First-principles data

compound & space group & system & lab value & method & remark & result \\
\hline
Ga$_{2}$AsCl & Pmn2$_{1}$, #31 & - & - & rev-vdW-DF2 & - & density 4.701 g/cm³; mean distance to the nearest neighbour 2.437 Å; lattice constant a 4.022 Å; lattice constant b 8.578 Å; lattice constant c 5.115 Å; mean distance from the As site to its 3 nearest neighbours 2.501 Å \\
Mg$_{2}$CdZn$_{2}$Te$_{5}$ & Imm2, #44 & (010) in-plane biaxial strain of -0.75% & - & DFT-r2SCAN & - & calculated smallest direct gap 1.998 eV \\
Na$_{2}$SeO & P31m, #157 & fixed Na$_{2}$SO cell & - & DFT (LDA) & - & calculated band gap 0.3 eV \\
HfMoS3Te & P3m1 & +1% biaxial strain in the (0001) plane & - & optB88-vdW & - & density of states within about 0.2 eV of the Fermi level 0.247 states/eV per atom \\
Ti$_{3}$V$_{2}$CN$_{4}$ & R$\bar{3}$m, #166 & - & - & DFT (LDA) & - & lattice constant a 2.926 Å; lattice constant c 35.77 Å; density 5.891 g/cm³; mean distance to the nearest neighbour 2.062 Å; shortest distance from C to its first shell of neighbours 2.029 Å; longest distance from C to its first shell of neighbours 2.029 Å \\
B2 AuCd & - & - & volume 18.30 Å³/atom (diffraction) & DFT-PBE & - & volume 19 Å³ per atom \\
cubic perovskite BaMoO$_{3}$ & Pm$\bar{3}$m, #221 & pressure: 6 GPa & - & DFT-PBE & without LO-TO splitting & highest zone-center phonon 570 cm⁻¹ \\
CaZn$_{2}$Sb$_{2}$ & P$\bar{3}$m1, #164 & pressure: 4 GPa & CaZn2Sb2 (P-3m1) at ambient pressure: volume 25.50 Å³/atom (diffraction) & DFT-PBE & - & volume 24 Å³ per atom \\
Sc2InN3 & P-3m1 & - & - & DFT-HSE06 & - & calculated smallest direct gap 2.219 eV \\
NaY$_{2}$FeO$_{6}$ & R$\bar{3}$, #148 & +1.5% uniaxial deformation along [0001] & - & PBEsol+U & doubtful & electron effective mass 3.13 electron masses \\
Ge$_{4}$Te$_{3}$Se & Pm$\bar{3}$m, #221 & - & - & SevenNet-0 (machine-learned potential) & - & longitudinal speed of sound in a polycrystal 4.293 km/s; transverse speed of sound in a polycrystal 2.467 km/s; elastic Debye temperature 274.7 K \\
GaInBN$_{3}$ & P3m1, #156 & - & - & DFT-PBEsol & - & electron effective mass 0.17 electron masses \\
InAlO3 & R-3c & - & - & vdW-DF-cx & - & hole mass (harmonic mean over directions) 1.781 m_e \\
CoPd & R$\bar{3}$m, #166 & uniaxial [0001] strain of -1.5%, laterally clamped & unstrained Pd0.5Co0.5 (alloy): band gap 0 eV (metallic, no gap) & RPBE & - & calculated band gap 0.0 eV \\
MgW & Cmmm & -0.75% biaxial strain in the (001) plane & unstrained MgW (P2/c): volume 32.58 Å³/atom (diffraction) & DFT-PBE & - & volume 17 Å³ per atom \\
SnPbSeTe & - & sheet & - & rev-vdW-DF2 & - & mean distance to the nearest neighbour 2.884 Å; height between the outermost atoms 9.103 Å; lattice constant a 4.471 Å; lattice constant b 4.526 Å; mean distance from the Pb site to its 3 nearest neighbours 3.027 Å \\